Simulation summary

Formula, Space group, System, Theory, Result, experimental value
cubic Laves phase HoRh₂, -, -, r²SCAN, lattice constant a 7.461 angstrom, a = 7.426 Å (C15 Cu2Mg type)
USi₃ (uranium trisilicide), Pm3̄m, -, BEEF-vdW, local spin moment on U 0.00 Bohr magnetons, -
GdScS3, Pnma, -, HSE06, calculated direct gap E_g^dir 2.91 eV, band gap 2.1 eV (optical band gap)
L12 FeNi₃, Pm3̄m, -, BEEF-vdW, average volume per atom 11.4 Å³/atom, volume 11.14 Å³/atom (diffraction)
Cu₃Mg(OH)₆Cl₂, P3̄m1, -, r2SCAN0, average volume per atom 10.7 Å³/atom, "volume 10.88 Å³/atom (293 K, diffraction)"
Mg2Pb, Fm-3m, on the r2SCAN structure, CAM-B3LYP, calculated electronic band gap 2.23 eV, -
spinel manganous ferrite, Fd3̄m, -, HSEsol, optical permittivity ε_opt 5.52, -
Magnéli phase tetratitanium heptaoxide, -, -, PBE+D3, ΔE_f -3.00 eV per atom, "formation enthalpy -3404.5 kJ/mol (single crystal, 298.15 K, 3rd law equilibria)"